DFT results

1. wurtzite aluminum nitride, biaxially strained by +2.4% in the (0001) plane: PBE+D4 static dielectric constant 9.0; vs measured: unstrained AlN (P63mc): static permittivity 8.9
2. Hf3SnO8 (hafnium tin oxide) (space group P-43m, No. 215): DFT-PBEsol (remark: doubtful) static dielectric constant 33.6; vs measured: Hf3SnO8 (alloy, Pbcn): static permittivity 13 (dielectric measurement)
3. Zn2SSe (space group P-4m2), -0.75% biaxial strain in the (110) plane: DFT-PBE static dielectric constant 10.0
4. ScGaN2 (space group R-3m), -1% biaxial strain in the (0001) plane: DFT-PBE static dielectric constant 48.4